First-principles data

We ran PBEsol on CuO2 (Fd-3m, #227) and found that its DOS near E_F (about ±0.4 eV) is 1.110 states/eV per atom and its highest spin magnetic moment among all atomic sites is 0.000 μ_B.
When ReMoS3Se (P3m1, #156) is calculated with PBE+D3(BJ), the DOS near E_F (about ±0.2 eV) is 0.502 states/eV per atom, the near-E_F spin polarization is 15.99 % and the highest spin magnetic moment among all atomic sites is 0.403 μ_B.
We ran PBE on Mo4CrTaN6 (P3m1, #156) and found that its DOS near E_F (about ±0.4 eV) is 0.519 states/eV per atom, its near-E_F spin polarization is 10.96 % and its highest spin magnetic moment among all atomic sites is 1.323 μ_B.
When ReVS4 (P-6m2, #187) is calculated with LDA (remark: doubtful: it includes the strain energy of another functional's geometry), the heat of formation is -0.79 eV per atom.
When Cs2AgInCl6 double perovskite (Fm-3m) is calculated with HSE06, the computed minimum vertical band gap is 2.418 eV.
We ran PBEsol on Al3GaZn2O8 (Cm, #8) (+0.8% (100) biaxial strain) and found that its a-axis lattice constant is 17.04 angstrom, its b-axis length is 3.115 angstrom, its lattice parameter c is 5.395 angstrom, its theoretical density is 4.775 g/cc, its mean nearest-neighbour (NN) spacing is 1.910 angstrom and its distance from gallium to the closest atom in its first coordination shell is 1.828 angstrom.
In experiments on Se (P3221), the volume is 26.10 Å³/atom (diffraction). When trigonal Se is calculated with r2SCAN+D4 (remark: doubtful: it relaxed to a cell whose proportions differ from the given one's by over 8%), the mean atomic volume is 27.3 Å³/atom.
When AuNi7 (P4/mmm, #123) is calculated with SevenNet-l3i5 (machine-learned potential), the mean atomic volume is 11.7 Å³/atom.
When HfZr2NbO8 (P-4m2) (-0.75% biaxial strain in the (001) plane) is calculated with PBE, the a-axis lattice constant is 3.573 angstrom, the lattice parameter c is 10.47 angstrom, the theoretical density is 7.231 g/cc, the mean nearest-neighbour (NN) spacing is 2.058 angstrom, the distance from zirconium to the closest atom in its first coordination shell is 2.067 angstrom and the first-shell Zr bond distance (max.) is 2.069 angstrom.
When InN (F-43m) is measured, the highest zone-centre phonon is 457 cm⁻¹ (film, Raman scattering). We ran SevenNet-0 (machine-learned potential) on rock-salt InN (remark: without LO-TO splitting) and found that its ω_max(Γ) is 267 1/cm.
When AuScGe (P6_3mc, #186) is calculated with PBEsol (remark: doubtful), the DOS near E_F (about ±0.2 eV) is 0.176 states/eV per atom.
We ran PET-OMat-S (machine-learned potential) on Al2YLaO6 (I-42m, #121) (under uniaxial strain of +0.8% in the [100] direction) and found that its E(ε) − E(0) is 0.602 meV/atom and its longitudinal stress in uniaxial tension (+) or compression (−) is 2.197 GPa.
When PbSiGe2 (Pmm2) (+4.5% uniaxial strain along [100], other dimensions held) is calculated with LAK (remark: doubtful), the DOS near E_F (about ±0.2 eV) is 0.059 states/eV per atom.
We ran PBE+D3(BJ) on Zr4S5Se3 (P3m1) and found that its heat of formation is -1.56 eV per atom.
We ran PBE on Au4Cr (I4/m, #87) (under uniaxial strain of +0.5% in the [100] direction) and found that its net spin moment is 0.77 μB per atom.
When beta-Si3N4 (P63/m) (started as P63/m) is calculated with SevenNet-0 (machine-learned potential), the total-energy difference E − E_P31c is -4.23 meV/atom.